Calculated properties

In experiments on MoF6 (Pnma), the volume is 14.21 Å³/atom (diffraction). At the HSE06+D3(BJ) level, MoF₆ (molybdenum hexafluoride) (space group R3̄) shows a volume of 14.7 Å³/atom.